Comparing methods with experiment: lattice constant a

pentlandite-type Co9Se8
- experiment: 10.431 Å (Co9S8 type)
- calculated, DFT-PBEsol: 10.16 Å

Sr2AlNbO6 (Fm-3m)
- experiment: 7.779 Å (295 K, X-ray powder diffraction)
- calculated, DFT (LDA): 7.692 Å
- calculated, DFT-PBE: 7.849 Å
- calculated, DFT-r2SCAN: 7.787 Å
- calculated, DFT-PBEsol: 7.765 Å
- calculated, DFT-HSE06: 7.77 Å

Sc2Rh5GaB2 (P4/mbm)
- experiment: 9.253 Å (diffraction)
- calculated, DFT-r2SCAN: 9.255 Å

Os (P63/mmc)
- experiment: 2.734 Å (powder X-ray diffraction)
- calculated, DFT-PBEsol: 2.729 Å
- calculated, vdW-DF-cx: 2.735 Å
- calculated, B3LYP: 2.767 Å
- calculated, DFT-r2SCAN: 2.739 Å
- calculated, PBE0: 2.727 Å

Ru2B3 (P63/mmc)
- experiment: 2.905 Å (diffraction)
- experiment: 2.904 Å (W2B5 type, arc-melted, X-ray powder diffraction)
- experiment: 2.905 Å (neutron powder diffraction)
- experiment: 2.905 Å (hexagonal)
- calculated, DFT-PBEsol: 2.891 Å
- calculated, DFT-r2SCAN: 2.909 Å
- calculated, DFT-PBE: 2.917 Å

KSbF6 (P42/mcm)
- experiment: 5.16 Å (single crystal, single-crystal X-ray diffraction)
- calculated, DFT-PBEsol: 5.246 Å

BaOsO3 (Pm-3m)
- experiment: 4.026 Å (polycrystal)
- calculated, DFT-r2SCAN: 4.027 Å

CsAgO (I4/mmm)
- experiment: 10.243 Å (diffraction)
- calculated, DFT-HSE06: 10.36 Å
- calculated, DFT-r2SCAN: 10.26 Å
- calculated, DFT-PBEsol: 10.13 Å
- calculated, DFT-PBE: 10.42 Å

Ti2Ga (P63/mmc)
- experiment: 4.51 Å (NiAs type)
- experiment: 4.514 Å (B8_2 (Ni2In type))
- calculated, MS2: 4.493 Å
- calculated, DFT-PBE: 4.528 Å
- calculated, DFT-PBEsol: 4.475 Å
- calculated, DFT (LDA): 4.43 Å
- calculated, BEEF-vdW: 4.534 Å

YBi2O4Br (P4/mmm)
- experiment: 3.868 Å (diffraction)
- calculated, DFT-r2SCAN: 3.879 Å
- calculated, DFT-PBEsol: 3.863 Å
- calculated, DFT-PBE: 3.913 Å

tetragonal NiCr2O4
- experiment: 5.84 Å (body-centred tetragonal spinel, 300 K, powder XRD)
- experiment: 8.24 Å (tetragonally distorted spinel, pseudo-cubic face-centred cell axes)
- experiment: 5.834 Å (polycrystal, X-ray diffraction)
- experiment: 5.81 Å (200 K, diffraction)
- calculated, DFT-PBEsol: 5.812 Å

ZnPtF6 (R-3)
- experiment: 4.98 Å (diffraction)
- calculated, DFT-PBE: 5.145 Å
- calculated, DFT-r2SCAN: 4.97 Å
- calculated, DFT-PBEsol: 4.989 Å

hexagonal Ni3N
- experiment: 4.622 Å
- experiment: 4.63 Å
- experiment: 4.616 Å (hexagonal)
- experiment: 4.594 Å (powder X-ray diffraction)
- calculated, DFT-r2SCAN: 4.573 Å
- calculated, DFT-PBE: 4.612 Å
- calculated, DFT-PBEsol: 4.549 Å

CuSbTe2 (R-3m)
- experiment: 4.22 Å (Bi2Te3-like hexagonal, 298 K)
- calculated, DFT-r2SCAN: 4.497 Å

half-Heusler ErAuPb
- experiment: 6.694 Å
- calculated, DFT-PBEsol: 6.778 Å

Ta5Ge3 (I4/mcm)
- experiment: 6.6 Å (α, tetragonal)
- calculated, DFT-PBEsol: 6.601 Å
- calculated, DFT-r2SCAN: 6.63 Å
- calculated, DFT-HSE06: 6.617 Å
- calculated, PBE0: 6.617 Å
- calculated, DFT-PBE: 6.666 Å